DFT results

Within r2SCAN, In<sub>5</sub>AgS<sub>8</sub> in F-43m is found to have a r2SCAN-BTE κ<sub>l</sub> ∥ a at 300 K of 2.29 W/(m K), a b-axis lattice thermal conductivity at 300 K from the Boltzmann transport equation with r2SCAN of 2.29 W/(m K), a c-axis lattice thermal conductivity at 300 K from the Boltzmann transport equation with r2SCAN of 2.29 W/(m K), a Λ at κ<sub>cum</sub>/κ<sub>L</sub> = 0.5 (r2SCAN phonon BTE, 300 K) of 57.0 nm, a directionally averaged lattice thermal conductivity κ<sub>l</sub> at 300 K for a monoisotopic composition (Peierls–Boltzmann equation, r2SCAN) of 2.29 W/(m K) and a four-phonon (4ph) share of scattering among the phonons responsible for heat transport at 300 K from the Peierls–Boltzmann equation in r2SCAN of 9.4 %. Experimentally, In5AgS8 (alloy, Fd-3m) has a thermal conductivity of 2.6 W/(m K) (300 K, absolute steady-state method).

Within r2SCAN, wurtz-stannite ZnCu<sub>2</sub>SiS<sub>4</sub> is found to have a r2SCAN-BTE κ<sub>l</sub> ∥ a at 300 K of 7.88 W/(m K), a b-axis lattice thermal conductivity at 300 K from the Boltzmann transport equation with r2SCAN of 6.57 W/(m K), a c-axis lattice thermal conductivity at 300 K from the Boltzmann transport equation with r2SCAN of 8.53 W/(m K), a Λ at κ<sub>cum</sub>/κ<sub>L</sub> = 0.5 (r2SCAN phonon BTE, 300 K) of 203.6 nm, a directionally averaged lattice thermal conductivity κ<sub>l</sub> at 300 K for a monoisotopic composition (Peierls–Boltzmann equation, r2SCAN) of 7.72 W/(m K) and a four-phonon (4ph) share of scattering among the phonons responsible for heat transport at 300 K from the Peierls–Boltzmann equation in r2SCAN of 13.0 %.

Within r2SCAN, MoGd<sub>2</sub>O<sub>6</sub> in C2/c (remark: without scattering by spins) is found to have a r2SCAN-BTE κ<sub>l</sub> ∥ a at 300 K of 2.43 W/(m K), a b-axis lattice thermal conductivity at 300 K from the Boltzmann transport equation with r2SCAN of 2.30 W/(m K), a c-axis lattice thermal conductivity at 300 K from the Boltzmann transport equation with r2SCAN of 3.15 W/(m K), a directionally averaged lattice thermal conductivity κ<sub>l</sub> at 300 K for a monoisotopic composition (Peierls–Boltzmann equation, r2SCAN) of 2.65 W/(m K) and a lattice contribution to the thermal conductivity at 300 K, maximized over direction (Boltzmann equation, r2SCAN functional) of 3.21 W/(m K).

Al<sub>2</sub>Cu<sub>2</sub>Te<sub>3</sub>S in C2 was studied in r2SCAN, where its r2SCAN-BTE κ<sub>l</sub> ∥ a at 300 K equals 7.51 W/(m K), its b-axis lattice thermal conductivity at 300 K from the Boltzmann transport equation with r2SCAN equals 6.26 W/(m K), its c-axis lattice thermal conductivity at 300 K from the Boltzmann transport equation with r2SCAN equals 6.96 W/(m K), its Λ at κ<sub>cum</sub>/κ<sub>L</sub> = 0.5 (r2SCAN phonon BTE, 300 K) equals 160.5 nm, its directionally averaged lattice thermal conductivity κ<sub>l</sub> at 300 K for a monoisotopic composition (Peierls–Boltzmann equation, r2SCAN) equals 7.05 W/(m K) and its four-phonon (4ph) share of scattering among the phonons responsible for heat transport at 300 K from the Peierls–Boltzmann equation in r2SCAN equals 12.1 %.

stannite SnFeCu<sub>2</sub>Te<sub>4</sub> was studied in r2SCAN (remark: without scattering by electrons or spins), where its r2SCAN-BTE κ<sub>l</sub> ∥ a at 300 K equals 10.11 W/(m K), its b-axis lattice thermal conductivity at 300 K from the Boltzmann transport equation with r2SCAN equals 10.11 W/(m K), its c-axis lattice thermal conductivity at 300 K from the Boltzmann transport equation with r2SCAN equals 9.28 W/(m K), its directionally averaged lattice thermal conductivity κ<sub>l</sub> at 300 K for a monoisotopic composition (Peierls–Boltzmann equation, r2SCAN) equals 10.03 W/(m K) and its lattice contribution to the thermal conductivity at 300 K, maximized over direction (Boltzmann equation, r2SCAN functional) equals 10.11 W/(m K).

Within r2SCAN, Mg<sub>3</sub>CaGeN<sub>4</sub> in I4<sub>1</sub>/a is found to have a r2SCAN-BTE κ<sub>l</sub> ∥ a at 300 K of 4.66 W/(m K), a b-axis lattice thermal conductivity at 300 K from the Boltzmann transport equation with r2SCAN of 4.66 W/(m K), a c-axis lattice thermal conductivity at 300 K from the Boltzmann transport equation with r2SCAN of 4.29 W/(m K), a Λ at κ<sub>cum</sub>/κ<sub>L</sub> = 0.5 (r2SCAN phonon BTE, 300 K) of 48.1 nm, a directionally averaged lattice thermal conductivity κ<sub>l</sub> at 300 K for a monoisotopic composition (Peierls–Boltzmann equation, r2SCAN) of 4.57 W/(m K) and a four-phonon (4ph) share of scattering among the phonons responsible for heat transport at 300 K from the Peierls–Boltzmann equation in r2SCAN of 5.2 %.

Within r2SCAN, CaCdO2 in R-3m is found to have a r2SCAN-BTE κ<sub>l</sub> ∥ a at 300 K of 9.59 W/(m K), a b-axis lattice thermal conductivity at 300 K from the Boltzmann transport equation with r2SCAN of 9.59 W/(m K), a c-axis lattice thermal conductivity at 300 K from the Boltzmann transport equation with r2SCAN of 6.75 W/(m K), a Λ at κ<sub>cum</sub>/κ<sub>L</sub> = 0.5 (r2SCAN phonon BTE, 300 K) of 16.2 nm, a directionally averaged lattice thermal conductivity κ<sub>l</sub> at 300 K for a monoisotopic composition (Peierls–Boltzmann equation, r2SCAN) of 8.80 W/(m K) and a four-phonon (4ph) share of scattering among the phonons responsible for heat transport at 300 K from the Peierls–Boltzmann equation in r2SCAN of 10.0 %.

Within r2SCAN, MnTaO4 in P-1 (remark: without scattering by spins) is found to have a r2SCAN-BTE κ<sub>l</sub> ∥ a at 300 K of 8.37 W/(m K), a b-axis lattice thermal conductivity at 300 K from the Boltzmann transport equation with r2SCAN of 9.67 W/(m K), a c-axis lattice thermal conductivity at 300 K from the Boltzmann transport equation with r2SCAN of 6.12 W/(m K), a directionally averaged lattice thermal conductivity κ<sub>l</sub> at 300 K for a monoisotopic composition (Peierls–Boltzmann equation, r2SCAN) of 8.19 W/(m K) and a maximum over directions of the r2SCAN lattice thermal conductivity (LTC) at 300 K of 10.80 W/(m K).

Within r2SCAN, InBiBa<sub>2</sub>Se<sub>5</sub> in Cmc2<sub>1</sub> is found to have a r2SCAN-BTE κ<sub>l</sub> ∥ a at 300 K of 1.81 W/(m K), a b-axis lattice thermal conductivity at 300 K from the Boltzmann transport equation with r2SCAN of 0.59 W/(m K), a c-axis lattice thermal conductivity at 300 K from the Boltzmann transport equation with r2SCAN of 0.73 W/(m K), a Λ at κ<sub>cum</sub>/κ<sub>L</sub> = 0.5 (r2SCAN phonon BTE, 300 K) of 14.7 nm, a directionally averaged lattice thermal conductivity κ<sub>l</sub> at 300 K for a monoisotopic composition (Peierls–Boltzmann equation, r2SCAN) of 1.05 W/(m K) and a four-phonon (4ph) share of scattering among the phonons responsible for heat transport at 300 K from the Peierls–Boltzmann equation in r2SCAN of 9.4 %.

Within r2SCAN, Ga<sub>2</sub>ZnGeN<sub>4</sub> in I-42m is found to have a r2SCAN-BTE κ<sub>l</sub> ∥ a at 300 K of 84.71 W/(m K), a b-axis lattice thermal conductivity at 300 K from the Boltzmann transport equation with r2SCAN of 84.71 W/(m K), a c-axis lattice thermal conductivity at 300 K from the Boltzmann transport equation with r2SCAN of 88.58 W/(m K), a Λ at κ<sub>cum</sub>/κ<sub>L</sub> = 0.5 (r2SCAN phonon BTE, 300 K) of 330.3 nm, a directionally averaged lattice thermal conductivity κ<sub>l</sub> at 300 K for a monoisotopic composition (Peierls–Boltzmann equation, r2SCAN) of 95.37 W/(m K) and a four-phonon (4ph) share of scattering among the phonons responsible for heat transport at 300 K from the Peierls–Boltzmann equation in r2SCAN of 3.3 %.

Within r2SCAN+rVV10, GeSe<sub>2</sub> in C2/c is found to have a r2SCAN-BTE κ<sub>l</sub> ∥ a at 300 K of 5.67 W/(m K), a b-axis lattice thermal conductivity at 300 K from the Boltzmann transport equation with r2SCAN of 0.87 W/(m K), a c-axis lattice thermal conductivity at 300 K from the Boltzmann transport equation with r2SCAN of 11.65 W/(m K), a Λ at κ<sub>cum</sub>/κ<sub>L</sub> = 0.5 (r2SCAN phonon BTE, 300 K) of 19.6 nm, a directionally averaged lattice thermal conductivity κ<sub>l</sub> at 300 K for a monoisotopic composition (Peierls–Boltzmann equation, r2SCAN) of 4.55 W/(m K) and a four-phonon (4ph) share of scattering among the phonons responsible for heat transport at 300 K from the Peierls–Boltzmann equation in r2SCAN of 19.1 %.

Within r2SCAN, CaSiO<sub>3</sub> in P2<sub>1</sub>/c is found to have a r2SCAN-BTE κ<sub>l</sub> ∥ a at 300 K of 2.09 W/(m K), a b-axis lattice thermal conductivity at 300 K from the Boltzmann transport equation with r2SCAN of 2.29 W/(m K), a c-axis lattice thermal conductivity at 300 K from the Boltzmann transport equation with r2SCAN of 1.90 W/(m K), a Λ at κ<sub>cum</sub>/κ<sub>L</sub> = 0.5 (r2SCAN phonon BTE, 300 K) of 8.2 nm, a directionally averaged lattice thermal conductivity κ<sub>l</sub> at 300 K for a monoisotopic composition (Peierls–Boltzmann equation, r2SCAN) of 2.06 W/(m K) and a four-phonon (4ph) share of scattering among the phonons responsible for heat transport at 300 K from the Peierls–Boltzmann equation in r2SCAN of 14.4 %. Experimentally, CaSiO3 (wollastonite, P-1) has a thermal conductivity of 2.5 W/(m K) and a thermal conductivity of 4.03 W/(m K) (polycrystal, 298 K).